TiNbVW (space group F-43m), at 3 GPa by r2SCAN+D3(BJ) => volume 15.4 Å³ per atom
Sr2Ir3Ag (space group R-3m) by vdW-DF-cx => energy of formation -0.22 eV per atom
SNF (space group P-421c), at p = 2 GPa by PET-MAD-S 1.6+D3(BJ) (machine-learned potential) => volume 13.0 Å³ per atom
Pt, -0.5% biaxial strain parallel to (110) by DFT (PBEsol) => volume 15.0 Å³ per atom [experimental value: unstrained Pt (Fm-3m): volume = 15.08 Å³/atom (diffraction)]